Rb₂HfCl₂I₄ (C2/m), ε_[100] = -1%, uniaxial
functional: HSEsol
calculated lowest direct bandgap: 3.301 eV
strain energy: 0.253 meV per atom
uniaxial stress (tension positive): -0.219 GPa

Mn₃PtN antiperovskite, lattice fixed to that of Mn₃CuN
functional: BEEF-vdW
net spin moment: 1.93 Bohr magnetons per atom

BaFe2C2 (I4/mmm)
functional: PBEsol
remark: without LO-TO splitting
highest optical phonon frequency at Γ: 628 cm^-1

BaBiO2Cl (Cmcm)
functional: LDA
calculated lowest direct bandgap: 3.272 eV
measured: band gap = 3.71 eV (powder, UV-vis diffuse reflectance)

AgPbSb (F4̄3m)
functional: HSE06
remark: doubtful: it includes the strain energy of another functional's geometry
E_f: 0.02 eV/atom

Al2Te4Se (I4/m)
functional: HSE06
calculated bandgap: 1.55 eV

Mg₂Ni (I4/mcm)
functional: r2SCAN
Drude plasma energy ħω_p averaged over directions: 4.040 eV
in-plane Drude plasma frequency: 4.407 eV
bare c-axis plasma frequency ω_p,c: 3.180 eV
mean ρ_0 × λ over crystal directions: 18.05 10⁻¹⁶ Ω m²
basal-plane ρλ: 15.48 10⁻¹⁶ Ω m²
ρ_0 × λ (∥ c): 27.05 10⁻¹⁶ Ω m²

Ba₂AuN (R3m)
functional: PET-MAD-S 1.6 (machine-learned potential)
remark: without LO-TO splitting
highest optical phonon frequency at Γ: 328 cm^-1